{"compound": "hexagonal calcium palladium phosphide (CaPdP)", "space_group": "P-6m2", "method": "DFT (PBEsol)", "calculated energy band gap [eV]": 0.00}
{"compound": "monoclinic CaHBO₃", "space_group": "P2₁", "method": "hybrid DFT (HSE06)", "calculated energy band gap [eV]": 6.50}
{"compound": "trigonal scandium selenide (Sc₂Se₃)", "space_group": "P-31m", "method": "hybrid DFT (HSE06)", "calculated energy band gap [eV]": 1.06, "lab value": "Sc2Se3 (Fddd): band gap = 2.13 eV"}
{"compound": "rhombohedral RbSbCl₆", "space_group": "R-3", "method": "hybrid DFT (HSE06)", "calculated energy band gap [eV]": 3.27}
{"compound": "trigonal SbSI", "space_group": "P3m1", "method": "r²SCAN+rVV10", "calculated energy band gap [eV]": 1.70, "lab value": "SbSI (phase not stated): band gap = 1.84 eV (indirect, microrods)"}
{"compound": "monoclinic Sr(BF₄)(HF₂)", "space_group": "P2", "method": "hybrid DFT (HSE06)", "calculated energy band gap [eV]": 9.75}
{"compound": "KCoC4O4", "space_group": "R3", "method": "hybrid DFT (HSE06)", "calculated energy band gap [eV]": 5.20}
{"compound": "ScHfIr2", "space_group": "Fm-3m", "method": "DFT (r2SCAN)", "calculated energy band gap [eV]": 0.00}
{"compound": "δ-GaSe", "space_group": "P6₃mc", "method": "hybrid DFT (HSE06)", "calculated energy band gap [eV]": 1.87, "lab value": "GaSe (P63mc): band gap = 3.0 eV (film, 2 layers, 77 K, scanning tunnelling spectroscopy)"}
{"compound": "KNaB2O4", "space_group": "P1", "method": "DFT (r2SCAN)", "calculated energy band gap [eV]": 4.79}
{"compound": "hexagonal scandium ruthenium germanide (ScRuGe)", "space_group": "P-62m", "method": "DFT (r2SCAN)", "calculated energy band gap [eV]": 0.00}
{"compound": "cubic potassium lithium titanium sulfide (KLi₃TiS₄)", "space_group": "P-43m", "method": "GW (G0W0@r²SCAN)", "calculated energy band gap [eV]": 5.05}
{"compound": "orthorhombic sodium lithium chloride (NaLi₂Cl₃)", "space_group": "Cmc2₁", "method": "DFT (r2SCAN)", "calculated energy band gap [eV]": 5.97}
{"compound": "monoclinic Cu₂ZnSiSe₄", "space_group": "Pc", "method": "HSE06 with spin-orbit coupling", "calculated energy band gap [eV]": 1.99, "lab value": "band gap = 2.22 eV (wurtz-kesterite, direct)"}
{"compound": "rhombohedral NaTi₂SbO₆", "space_group": "R3", "method": "DFT (r2SCAN)", "calculated energy band gap [eV]": 2.56}
{"compound": "tetragonal lithium strontium niobium oxide (Li₂SrNb₂O₇)", "space_group": "I4/mmm", "method": "hybrid DFT (HSE06)", "calculated energy band gap [eV]": 2.98}